Calculated properties

When Pt2Si (I4/mmm) is measured, the formation enthalpy is -213.4 kJ/mol. With BLYP, we obtain for Pt2Si [I4/mmm] a formation enthalpy of -0.6 eV/atom.

With DFT-r2SCAN, we obtain for Be2C [Fm-3m] a calculated Eg^dir of 4.65 eV.

In the lab, AlP (F-43m) shows a zone-centre LO phonon of 61.98 meV (zincblende, 300 K). Calculations on zinc-blende AlP [F-43m, cubic] with B3LYP yield a highest zone-center phonon frequency with LO-TO splitting of 496 cm-1 and a LO(Γ) frequency of 496 cm-1.

In the lab, Rh2S3 (Pbcn) shows a volume of 15.54 Å³/atom (diffraction). Calculations on bowieite (Rh2S3) with OFR2 yield a V/N of 16 A^3/atom.